Calculated properties

compound, symmetry, case, functional, remark, result, measured
AgZn2InSe4, I-42m, temperature: 300, PBEsol, -, "largest principal value of the PBEsol BTE lattice thermal conductivity tensor at 300 K 3.07 W/(m·K); directionally averaged isotopically pure lattice thermal conductivity κ_lat at 300 K from the Boltzmann transport equation with the PBEsol functional 3.04 W/(m·K); relative contribution of four-phonon processes to the scattering of heat-carrying modes at 300 K, from the Boltzmann transport equation with the PBEsol functional 23.2 %; MFP above which phonons contribute half of κL at 300 K from the Boltzmann transport equation with PBEsol 87.9 nm; κ_lat (a axis, 300 K, PBEsol BTE) 3.07 W/(m·K); lattice thermal conductivity along the b axis at 300 K from the Boltzmann transport equation with PBEsol 3.07 W/(m·K)", -
O8SiTi3, "P-43m, no. 215", "temperature: 300, grain: 20", PBEsol, -, "largest principal value of the PBEsol BTE lattice thermal conductivity tensor at 300 K 3.82 W/(m·K); directionally averaged isotopically pure lattice thermal conductivity κ_lat at 300 K from the Boltzmann transport equation with the PBEsol functional 3.82 W/(m·K); relative contribution of four-phonon processes to the scattering of heat-carrying modes at 300 K, from the Boltzmann transport equation with the PBEsol functional 9.5 %; MFP above which phonons contribute half of κL at 300 K from the Boltzmann transport equation with PBEsol 3.1 nm; κ_lat (a axis, 300 K, PBEsol BTE) 3.82 W/(m·K); lattice thermal conductivity along the b axis at 300 K from the Boltzmann transport equation with PBEsol 3.82 W/(m·K)", -
INZn2, "Pnma, no. 62", temperature: 300, PBEsol, -, "largest principal value of the PBEsol BTE lattice thermal conductivity tensor at 300 K 1.86 W/(m·K); directionally averaged isotopically pure lattice thermal conductivity κ_lat at 300 K from the Boltzmann transport equation with the PBEsol functional 1.63 W/(m·K); relative contribution of four-phonon processes to the scattering of heat-carrying modes at 300 K, from the Boltzmann transport equation with the PBEsol functional 37.0 %; MFP above which phonons contribute half of κL at 300 K from the Boltzmann transport equation with PBEsol 5.2 nm; κ_lat (a axis, 300 K, PBEsol BTE) 1.41 W/(m·K); lattice thermal conductivity along the b axis at 300 K from the Boltzmann transport equation with PBEsol 1.86 W/(m·K)", -
S4SiZn2, "I-42m, no. 121", temperature: 300, PBEsol, -, "largest principal value of the PBEsol BTE lattice thermal conductivity tensor at 300 K 14.56 W/(m·K); directionally averaged isotopically pure lattice thermal conductivity κ_lat at 300 K from the Boltzmann transport equation with the PBEsol functional 12.52 W/(m·K); relative contribution of four-phonon processes to the scattering of heat-carrying modes at 300 K, from the Boltzmann transport equation with the PBEsol functional 10.6 %; MFP above which phonons contribute half of κL at 300 K from the Boltzmann transport equation with PBEsol 151.0 nm; κ_lat (a axis, 300 K, PBEsol BTE) 10.83 W/(m·K); lattice thermal conductivity along the b axis at 300 K from the Boltzmann transport equation with PBEsol 10.83 W/(m·K)", -
ordered BeTe0.75Se0.25, "P-4m2, no. 115", "temperature: 300, grain: 20", PBEsol, -, "largest principal value of the PBEsol BTE lattice thermal conductivity tensor at 300 K 49.50 W/(m·K); directionally averaged isotopically pure lattice thermal conductivity κ_lat at 300 K from the Boltzmann transport equation with the PBEsol functional 65.70 W/(m·K); relative contribution of four-phonon processes to the scattering of heat-carrying modes at 300 K, from the Boltzmann transport equation with the PBEsol functional 8.4 %; MFP above which phonons contribute half of κL at 300 K from the Boltzmann transport equation with PBEsol 140.6 nm; κ_lat (a axis, 300 K, PBEsol BTE) 49.50 W/(m·K); lattice thermal conductivity along the b axis at 300 K from the Boltzmann transport equation with PBEsol 49.50 W/(m·K)", -
BeHgSe2, "I-42d, no. 122", temperature: 300, PBEsol, -, "largest principal value of the PBEsol BTE lattice thermal conductivity tensor at 300 K 1.93 W/(m·K); directionally averaged isotopically pure lattice thermal conductivity κ_lat at 300 K from the Boltzmann transport equation with the PBEsol functional 1.87 W/(m·K); relative contribution of four-phonon processes to the scattering of heat-carrying modes at 300 K, from the Boltzmann transport equation with the PBEsol functional 26.5 %; MFP above which phonons contribute half of κL at 300 K from the Boltzmann transport equation with PBEsol 89.7 nm; κ_lat (a axis, 300 K, PBEsol BTE) 1.93 W/(m·K); lattice thermal conductivity along the b axis at 300 K from the Boltzmann transport equation with PBEsol 1.93 W/(m·K)", -
wurtzite-derived Mg2N3P, -, "temperature: 300, grain: 20", PBEsol, -, "largest principal value of the PBEsol BTE lattice thermal conductivity tensor at 300 K 29.59 W/(m·K); directionally averaged isotopically pure lattice thermal conductivity κ_lat at 300 K from the Boltzmann transport equation with the PBEsol functional 26.21 W/(m·K); relative contribution of four-phonon processes to the scattering of heat-carrying modes at 300 K, from the Boltzmann transport equation with the PBEsol functional 5.4 %; MFP above which phonons contribute half of κL at 300 K from the Boltzmann transport equation with PBEsol 96.9 nm; κ_lat (a axis, 300 K, PBEsol BTE) 20.86 W/(m·K); lattice thermal conductivity along the b axis at 300 K from the Boltzmann transport equation with PBEsol 26.36 W/(m·K)", -
chalcopyrite AlCuS2, "I-42d, no. 122", temperature: 300, PBEsol, -, "largest principal value of the PBEsol BTE lattice thermal conductivity tensor at 300 K 8.44 W/(m·K); directionally averaged isotopically pure lattice thermal conductivity κ_lat at 300 K from the Boltzmann transport equation with the PBEsol functional 8.19 W/(m·K); relative contribution of four-phonon processes to the scattering of heat-carrying modes at 300 K, from the Boltzmann transport equation with the PBEsol functional 14.2 %; MFP above which phonons contribute half of κL at 300 K from the Boltzmann transport equation with PBEsol 288.2 nm; κ_lat (a axis, 300 K, PBEsol BTE) 8.02 W/(m·K); lattice thermal conductivity along the b axis at 300 K from the Boltzmann transport equation with PBEsol 8.02 W/(m·K)", -
InS, "Pnnm, no. 58", temperature: 300, PBEsol, -, "largest principal value of the PBEsol BTE lattice thermal conductivity tensor at 300 K 5.88 W/(m·K); directionally averaged isotopically pure lattice thermal conductivity κ_lat at 300 K from the Boltzmann transport equation with the PBEsol functional 4.14 W/(m·K); relative contribution of four-phonon processes to the scattering of heat-carrying modes at 300 K, from the Boltzmann transport equation with the PBEsol functional 9.2 %; MFP above which phonons contribute half of κL at 300 K from the Boltzmann transport equation with PBEsol 52.6 nm; κ_lat (a axis, 300 K, PBEsol BTE) 2.37 W/(m·K); lattice thermal conductivity along the b axis at 300 K from the Boltzmann transport equation with PBEsol 4.14 W/(m·K)", -
CdSbS2Br, C2/m, temperature: 300, PBEsol, -, "largest principal value of the PBEsol BTE lattice thermal conductivity tensor at 300 K 1.40 W/(m·K); directionally averaged isotopically pure lattice thermal conductivity κ_lat at 300 K from the Boltzmann transport equation with the PBEsol functional 0.88 W/(m·K); relative contribution of four-phonon processes to the scattering of heat-carrying modes at 300 K, from the Boltzmann transport equation with the PBEsol functional 15.3 %; MFP above which phonons contribute half of κL at 300 K from the Boltzmann transport equation with PBEsol 5.8 nm; κ_lat (a axis, 300 K, PBEsol BTE) 0.66 W/(m·K); lattice thermal conductivity along the b axis at 300 K from the Boltzmann transport equation with PBEsol 1.40 W/(m·K)", -
Ca3SnTe4, "P4/mmm, no. 123", temperature: 300, PBEsol, -, "largest principal value of the PBEsol BTE lattice thermal conductivity tensor at 300 K 5.75 W/(m·K); directionally averaged isotopically pure lattice thermal conductivity κ_lat at 300 K from the Boltzmann transport equation with the PBEsol functional 5.11 W/(m·K); relative contribution of four-phonon processes to the scattering of heat-carrying modes at 300 K, from the Boltzmann transport equation with the PBEsol functional 17.0 %; MFP above which phonons contribute half of κL at 300 K from the Boltzmann transport equation with PBEsol 21.1 nm; κ_lat (a axis, 300 K, PBEsol BTE) 5.75 W/(m·K); lattice thermal conductivity along the b axis at 300 K from the Boltzmann transport equation with PBEsol 5.75 W/(m·K)", -
Al6Ba5O14, "Cmc21, no. 36", temperature: 300, PBEsol, -, "largest principal value of the PBEsol BTE lattice thermal conductivity tensor at 300 K 2.94 W/(m·K); directionally averaged isotopically pure lattice thermal conductivity κ_lat at 300 K from the Boltzmann transport equation with the PBEsol functional 2.54 W/(m·K); relative contribution of four-phonon processes to the scattering of heat-carrying modes at 300 K, from the Boltzmann transport equation with the PBEsol functional 6.5 %; MFP above which phonons contribute half of κL at 300 K from the Boltzmann transport equation with PBEsol 44.4 nm; κ_lat (a axis, 300 K, PBEsol BTE) 2.55 W/(m·K); lattice thermal conductivity along the b axis at 300 K from the Boltzmann transport equation with PBEsol 2.94 W/(m·K)", -
AlO6Sc3, "R-3, no. 148", temperature: 300, PBEsol, -, "largest principal value of the PBEsol BTE lattice thermal conductivity tensor at 300 K 17.21 W/(m·K); directionally averaged isotopically pure lattice thermal conductivity κ_lat at 300 K from the Boltzmann transport equation with the PBEsol functional 16.43 W/(m·K); relative contribution of four-phonon processes to the scattering of heat-carrying modes at 300 K, from the Boltzmann transport equation with the PBEsol functional 2.5 %; MFP above which phonons contribute half of κL at 300 K from the Boltzmann transport equation with PBEsol 56.6 nm; κ_lat (a axis, 300 K, PBEsol BTE) 17.21 W/(m·K); lattice thermal conductivity along the b axis at 300 K from the Boltzmann transport equation with PBEsol 17.21 W/(m·K)", -
AlKTe2, "I4/mcm, no. 140", "temperature: 300, grain: 20", PBEsol, -, "largest principal value of the PBEsol BTE lattice thermal conductivity tensor at 300 K 3.63 W/(m·K); directionally averaged isotopically pure lattice thermal conductivity κ_lat at 300 K from the Boltzmann transport equation with the PBEsol functional 1.85 W/(m·K); relative contribution of four-phonon processes to the scattering of heat-carrying modes at 300 K, from the Boltzmann transport equation with the PBEsol functional 20.5 %; MFP above which phonons contribute half of κL at 300 K from the Boltzmann transport equation with PBEsol 10.4 nm; κ_lat (a axis, 300 K, PBEsol BTE) 0.92 W/(m·K); lattice thermal conductivity along the b axis at 300 K from the Boltzmann transport equation with PBEsol 0.92 W/(m·K)", -
HgTe, "F-43m, no. 216", temperature: 300, PBEsol, without scattering by electrons, "largest principal value of the PBEsol BTE lattice thermal conductivity tensor at 300 K 1.89 W/(m·K); directionally averaged isotopically pure lattice thermal conductivity κ_lat at 300 K from the Boltzmann transport equation with the PBEsol functional 1.90 W/(m·K); κ_lat (a axis, 300 K, PBEsol BTE) 1.89 W/(m·K); lattice thermal conductivity along the b axis at 300 K from the Boltzmann transport equation with PBEsol 1.89 W/(m·K); lattice thermal conductivity κl parallel to c at T = 300 K from Boltzmann transport calculations with the PBEsol functional 1.89 W/(m·K)", "thermal conductivity = 2 W/(m K), thermal conductivity = 2.5 W/(m K) (300 K)"
BeTe2Zn, "I-42d, no. 122", temperature: 300, PBEsol, -, "largest principal value of the PBEsol BTE lattice thermal conductivity tensor at 300 K 17.39 W/(m·K); directionally averaged isotopically pure lattice thermal conductivity κ_lat at 300 K from the Boltzmann transport equation with the PBEsol functional 17.81 W/(m·K); relative contribution of four-phonon processes to the scattering of heat-carrying modes at 300 K, from the Boltzmann transport equation with the PBEsol functional 10.8 %; MFP above which phonons contribute half of κL at 300 K from the Boltzmann transport equation with PBEsol 264.1 nm; κ_lat (a axis, 300 K, PBEsol BTE) 17.39 W/(m·K); lattice thermal conductivity along the b axis at 300 K from the Boltzmann transport equation with PBEsol 17.39 W/(m·K)", -
In2BiAs, I-42d, temperature: 300, PBEsol, without scattering by electrons, "largest principal value of the PBEsol BTE lattice thermal conductivity tensor at 300 K 3.61 W/(m·K); directionally averaged isotopically pure lattice thermal conductivity κ_lat at 300 K from the Boltzmann transport equation with the PBEsol functional 3.60 W/(m·K); κ_lat (a axis, 300 K, PBEsol BTE) 3.61 W/(m·K); lattice thermal conductivity along the b axis at 300 K from the Boltzmann transport equation with PBEsol 3.61 W/(m·K); lattice thermal conductivity κl parallel to c at T = 300 K from Boltzmann transport calculations with the PBEsol functional 3.58 W/(m·K)", -
Ga4MnSe8Zn, "P-4, no. 81", temperature: 300, PBEsol, without scattering by spins, "largest principal value of the PBEsol BTE lattice thermal conductivity tensor at 300 K 6.27 W/(m·K); directionally averaged isotopically pure lattice thermal conductivity κ_lat at 300 K from the Boltzmann transport equation with the PBEsol functional 5.41 W/(m·K); κ_lat (a axis, 300 K, PBEsol BTE) 4.81 W/(m·K); lattice thermal conductivity along the b axis at 300 K from the Boltzmann transport equation with PBEsol 4.81 W/(m·K); lattice thermal conductivity κl parallel to c at T = 300 K from Boltzmann transport calculations with the PBEsol functional 6.27 W/(m·K)", -
wurtzite CdS, P63mc, temperature: 300, PBEsol, -, "largest principal value of the PBEsol BTE lattice thermal conductivity tensor at 300 K 13.34 W/(m·K); directionally averaged isotopically pure lattice thermal conductivity κ_lat at 300 K from the Boltzmann transport equation with the PBEsol functional 13.10 W/(m·K); relative contribution of four-phonon processes to the scattering of heat-carrying modes at 300 K, from the Boltzmann transport equation with the PBEsol functional 38.1 %; MFP above which phonons contribute half of κL at 300 K from the Boltzmann transport equation with PBEsol 140.2 nm; κ_lat (a axis, 300 K, PBEsol BTE) 12.18 W/(m·K); lattice thermal conductivity along the b axis at 300 K from the Boltzmann transport equation with PBEsol 12.18 W/(m·K)", "thermal conductivity = 14 W/(m K) (greenockite, in the basal plane)"
MgTe, "F-43m, no. 216", temperature: 300, PBEsol, -, "largest principal value of the PBEsol BTE lattice thermal conductivity tensor at 300 K 10.73 W/(m·K); directionally averaged isotopically pure lattice thermal conductivity κ_lat at 300 K from the Boltzmann transport equation with the PBEsol functional 11.07 W/(m·K); relative contribution of four-phonon processes to the scattering of heat-carrying modes at 300 K, from the Boltzmann transport equation with the PBEsol functional 21.0 %; MFP above which phonons contribute half of κL at 300 K from the Boltzmann transport equation with PBEsol 174.0 nm; κ_lat (a axis, 300 K, PBEsol BTE) 10.73 W/(m·K); lattice thermal conductivity along the b axis at 300 K from the Boltzmann transport equation with PBEsol 10.73 W/(m·K)", -
Sr3Ge2P4, P21/c, temperature: 300, PBEsol, -, "largest principal value of the PBEsol BTE lattice thermal conductivity tensor at 300 K 4.34 W/(m·K); directionally averaged isotopically pure lattice thermal conductivity κ_lat at 300 K from the Boltzmann transport equation with the PBEsol functional 3.84 W/(m·K); relative contribution of four-phonon processes to the scattering of heat-carrying modes at 300 K, from the Boltzmann transport equation with the PBEsol functional 4.6 %; MFP above which phonons contribute half of κL at 300 K from the Boltzmann transport equation with PBEsol 56.7 nm; κ_lat (a axis, 300 K, PBEsol BTE) 3.76 W/(m·K); lattice thermal conductivity along the b axis at 300 K from the Boltzmann transport equation with PBEsol 3.40 W/(m·K)", -
chalcopyrite As2MgSi, "I-42d, no. 122", temperature: 300, PBEsol, -, "largest principal value of the PBEsol BTE lattice thermal conductivity tensor at 300 K 11.69 W/(m·K); directionally averaged isotopically pure lattice thermal conductivity κ_lat at 300 K from the Boltzmann transport equation with the PBEsol functional 11.52 W/(m·K); relative contribution of four-phonon processes to the scattering of heat-carrying modes at 300 K, from the Boltzmann transport equation with the PBEsol functional 12.9 %; MFP above which phonons contribute half of κL at 300 K from the Boltzmann transport equation with PBEsol 128.5 nm; κ_lat (a axis, 300 K, PBEsol BTE) 11.69 W/(m·K); lattice thermal conductivity along the b axis at 300 K from the Boltzmann transport equation with PBEsol 11.69 W/(m·K)", -
CdSiSb2, I-42d, temperature: 300, PBEsol, -, "largest principal value of the PBEsol BTE lattice thermal conductivity tensor at 300 K 5.35 W/(m·K); directionally averaged isotopically pure lattice thermal conductivity κ_lat at 300 K from the Boltzmann transport equation with the PBEsol functional 5.29 W/(m·K); relative contribution of four-phonon processes to the scattering of heat-carrying modes at 300 K, from the Boltzmann transport equation with the PBEsol functional 21.3 %; MFP above which phonons contribute half of κL at 300 K from the Boltzmann transport equation with PBEsol 177.9 nm; κ_lat (a axis, 300 K, PBEsol BTE) 5.35 W/(m·K); lattice thermal conductivity along the b axis at 300 K from the Boltzmann transport equation with PBEsol 5.35 W/(m·K)", -
MgO3Zr, "R-3, no. 148", temperature: 300, PBEsol, -, "largest principal value of the PBEsol BTE lattice thermal conductivity tensor at 300 K 8.66 W/(m·K); directionally averaged isotopically pure lattice thermal conductivity κ_lat at 300 K from the Boltzmann transport equation with the PBEsol functional 8.52 W/(m·K); relative contribution of four-phonon processes to the scattering of heat-carrying modes at 300 K, from the Boltzmann transport equation with the PBEsol functional 4.9 %; MFP above which phonons contribute half of κL at 300 K from the Boltzmann transport equation with PBEsol 58.6 nm; κ_lat (a axis, 300 K, PBEsol BTE) 8.27 W/(m·K); lattice thermal conductivity along the b axis at 300 K from the Boltzmann transport equation with PBEsol 8.27 W/(m·K)", -